When ordered Zr$_{0.5}$Hf$_{0.5}$V$_2$ (No. 216) is calculated with PET-MAD-S 1.6 (machine-learned potential), the volume is 16.6 Å³ per atom.
We ran HSE06 hybrid DFT on InCu2Bi (Pm) (at 8 GPa) and found that its volume is 17.9 Å³ per atom.
When ordered Rb$_{0.5}$Na$_{0.5}$MgBi (No. 99) is calculated with PBEsol+D3(BJ), the volume is 30.6 Å³ per atom.
When Hg$_3$S$_2$Se (No. 31) is calculated with DFT-LDA, the volume is 25.8 Å³ per atom.
We ran DFT (PBEsol) on Pt3AuInSn (P3m1) and found that its volume is 17.1 Å³ per atom.
We ran MS-B86bl on TiNbAlN (P-6m2) and found that its volume is 13.7 Å³ per atom.
When ordered CdS$_{0.25}$Se$_{0.25}$Te$_{0.5}$ (No. 8) is calculated with HSEsol, the volume is 29.9 Å³ per atom.
When Si$_2$CGe (No. 115) (pressure: 10 GPa) is calculated with GFN1-xTB (tight binding), the volume is 15.2 Å³ per atom.
When Ca$_2$MgO$_3$ (No. 71) (pressure: 4.5 GPa) is calculated with DFT-LDA, the volume is 11.5 Å³ per atom.
When ordered In$_{0.75}$Al$_{0.25}$P$_{0.25}$Sb$_{0.75}$ (No. 160) is calculated with HSE06 hybrid DFT, the volume is 31.1 Å³ per atom.
When tetragonal potassium azide is calculated with MS1, the volume is 17.0 Å³ per atom. As measured, it has a volume of 16.62 Å³/atom (diffraction).
When ScCo$_2$NiC (No. 123) is calculated with PET-OMat-S (machine-learned potential), the volume is 11.2 Å³ per atom.
When Ga$_2$Te$_5$ (digallium pentatelluride) (No. 87) (+1.2% equibiaxial strain in (001)) is calculated with DFT (PBEsol), the volume is 30.5 Å³ per atom.
We ran mBEEF on C15 TaV2 (Fd-3m) and found that its volume is 14.7 Å³ per atom. Experiment gives it a volume of 15.29 Å³/atom (diffraction).
When SrHN (No. 107) is calculated with PET-OMAD-S (machine-learned potential), the volume is 13.9 Å³ per atom.
When Ca$_3$AuSn$_2$ (No. 123) is calculated with SevenNet-l3i5 (machine-learned potential), the volume is 26.9 Å³ per atom.
We ran BLYP+SOC on CuIn$_2$PSe$_2$ (No. 119) (pressure: 8 GPa) and found that its volume is 24.1 Å³ per atom.
We ran BEEF-vdW on Sn$_5$PbAs$_6$ (No. 8) and found that its volume is 30.5 Å³ per atom.
We ran PET-OMAD-S (machine-learned potential) on MoSi$_2$C$_3$ (No. 119) and found that its volume is 11.1 Å³ per atom.
We ran DFT (PBEsol) on BaZnGa$_2$Al (No. 119) (+2% [001] uniaxial strain) and found that its volume is 21.6 Å³ per atom.
We ran r2SCAN meta-GGA on ordered CdSn$_{0.5}$Si$_{0.5}$As$_2$ (No. 121) (+3.6% [100] uniaxial strain) and found that its volume is 26.3 Å³ per atom.
When GaAlTeSSe (P1) is calculated with DFT (PBEsol), the volume is 25.6 Å³ per atom.
We ran MACE-MPA-0 (machine-learned potential) on Co$_4$HfNbSi$_4$ (No. 65) and found that its volume is 13.0 Å³ per atom.
When ordered Cd$_{0.25}$Mg$_{0.75}$S$_{0.25}$Te$_{0.75}$ (No. 160) is calculated with HSE06 hybrid DFT, the volume is 31.1 Å³ per atom.